[LDA] MgCN2 (R-3m), -1.5% biaxial strain in the (11-20) plane: calculated band gap = 3.60 eV
[HSE06+D3] CH7N7O4 (Pc), at 4.5 GPa: lattice constant a = 3.215 Å, lattice constant b = 6.948 Å, lattice constant c = 13.39 Å, density = 2.030 g/cm³, mean distance to the nearest neighbour = 1.111 Å, shortest distance from N to its first shell of neighbours = 1.004 Å; vs expt.: CH7N7O4 (Pc): a = 3.599 Å (single crystal, 293 K, single-crystal X-ray diffraction, on the paper's own axes)
[HSE06+BSE] MgZrO3 (R-3): binding energy of the lowest direct exciton = 1.139 eV, energy of the lowest bright exciton = 5.218 eV, refractive index at 589 nm with excitons = 2.020
[MACE-MPA-0 (machine-learned potential)] ErAsO4 (I4_1/a): bulk modulus = 145 GPa
[GFN1-xTB (tight binding)] Si7C (Pm): volume = 18.9 Å³/atom
[HSE] TaNbPt2Se6Te2 (P3m1) (remark: doubtful: it includes the strain energy of another functional's geometry): formation energy = -0.57 eV/atom
[GGA-PBEsol] ScPt6Ga (P4/mmm): density of states within about 0.2 eV of the Fermi level = 0.639 states/eV per atom, shear modulus (Hill average) = 88.96 GPa, Young's modulus (Hill average) = 237.3 GPa, elastic constant C11 = 321.3 GPa, elastic constant C12 = 194.0 GPa, elastic constant C13 = 195.7 GPa
[r²SCAN] BaCaScTiO6 (F-43m): density of states within about 0.2 eV of the Fermi level = 0.580 states/eV per atom
[r²SCAN] Al3GaSe6 (Cm), +3% biaxial strain in the (001) plane (remark: doubtful): mean electron effective mass = 0.45 m_e
[SCAN] Zn2PbS3 (P-3m1) (remark: doubtful: the gap is so narrow that the bands may be inverted): hole mass (harmonic mean over directions) = 0.402 m_e
[PET-OMat-S (machine-learned potential)] Mg2GaN (R-3m): shear modulus (Hill average) = 34.90 GPa, Young's modulus (Hill average) = 88.10 GPa, elastic constant C11 = 160.3 GPa, elastic constant C12 = 42.61 GPa, elastic constant C13 = 17.43 GPa, elastic constant C33 = 101.2 GPa
[SOGGA] Zr4Cu3 (I4/mmm): density of states within about 0.2 eV of the Fermi level = 0.625 states/eV per atom
[GGA-PBEsol] V3Si5C8 (P3m1), on the lattice of Ta3Si5C8: density of states within about 0.4 eV of the Fermi level = 0.411 states/eV per atom, spin polarisation near the Fermi level = 20.68 %, largest spin moment on one atom = 0.744 μB
[PET-OMat-S (machine-learned potential)] WCo4Ga3 (P4/mmm): lowest optical phonon at the zone centre (negative if imaginary) = 80.25 cm⁻¹
[r²SCAN] Ba8Cu3Ag3Zn2 (P1): density of states within about 0.4 eV of the Fermi level = 0.761 states/eV per atom
[r²SCAN] MgNbOsAl (F-43m): formation energy = -0.40 eV/atom
[HSE] HfMn2As2 (I4/mmm), -0.5% biaxial strain in the (110) plane: density of states within about 0.2 eV of the Fermi level = 0.432 states/eV per atom, energy relative to the unstrained cell = 0.650 meV/atom, mean in-plane stress, positive in tension = -1.474 GPa
[GGA-PBEsol] Cd2Hg3Te5 (R3m): formation energy = -0.23 eV/atom
[r²SCAN] Ti3Cu4 (I4/mmm), -0.8% uniaxial strain along [001]: lattice constant a = 3.124 Å, lattice constant c = 19.68 Å, density = 6.881 g/cm³, mean distance to the nearest neighbour = 2.576 Å, shortest distance from Cu to its first shell of neighbours = 2.540 Å, longest distance from Cu to its first shell of neighbours = 3.124 Å; vs expt.: unstrained Ti3Cu4 (Ti3Cu4 type, I4/mmm): a = 3.126 Å
[r2SCAN+rVV10] Ge2H4O2SSe (Pc): calculated band gap = 2.46 eV
[r²SCAN] SrIn2SnO6 (R-3): volume = 15.7 Å³/atom
[HSE12] Fe2Pt5Zn (I4/mmm), spins alternating (001) planes: net magnetic moment = 0.00 μB/atom
[Stillinger-Weber (force field)] CdHg3Zn3Se7 (R3m): elastic constant C44 = 19.20 GPa, Poisson's ratio (Hill average) = 0.320, longitudinal speed of sound in a polycrystal = 3.651 km/s, transverse speed of sound in a polycrystal = 1.879 km/s, elastic Debye temperature = 212.6 K
[RS-DDH] C12H11Cl3CoN6 (P-1), at 1 GPa: calculated band gap = 4.85 eV
[BLYP] CuIrNi2Al4 (Pmm2): calculated band gap = 0.00 eV
[MACE-MPA-0 (machine-learned potential)] IrPb2 (Fm-3m): shear modulus (Hill average) = 28.51 GPa, Young's modulus (Hill average) = 76.95 GPa, elastic constant C11 = 138.2 GPa, elastic constant C12 = 58.83 GPa, elastic constant C44 = 22.79 GPa, Poisson's ratio (Hill average) = 0.350
[GGA-PBEsol] BeHg4Se5 (I-4), +1.6% biaxial strain in the (100) plane: volume = 26.2 Å³/atom
[HSE] Ag2CdZn3Ga2S8 (P1), +3% uniaxial strain along [010], other dimensions held: calculated smallest direct gap = 2.594 eV
[rVV10] C14H10In2Cl4O4 (P-1) (remark: doubtful: it relaxed to a cell whose proportions differ from the given one's by over 8%; without LO-TO splitting): highest zone-center phonon frequency = 3123 cm-1
[GGA-PBEsol] FePdSb (P4/nmm) (remark: doubtful: two programs disagree under PBEsol): reflectance at 589 nm = 51.04 %, refractive index at 589 nm = 2.739, extinction coefficient at 589 nm = 2.897
[PET-OMat-S (machine-learned potential)] La3CuPbSe7 (P6_3): elastic constant C44 = 22.02 GPa, Poisson's ratio (Hill average) = 0.307, longitudinal speed of sound in a polycrystal = 3.268 km/s, transverse speed of sound in a polycrystal = 1.724 km/s, elastic Debye temperature = 191.1 K
[PET-OMat-S (machine-learned potential)] MnCr4Al (F-43m): shear modulus (Hill average) = 78.08 GPa, Young's modulus (Hill average) = 204.9 GPa, elastic constant C11 = 281.8 GPa, elastic constant C12 = 132.2 GPa, elastic constant C44 = 80.38 GPa, Poisson's ratio (Hill average) = 0.312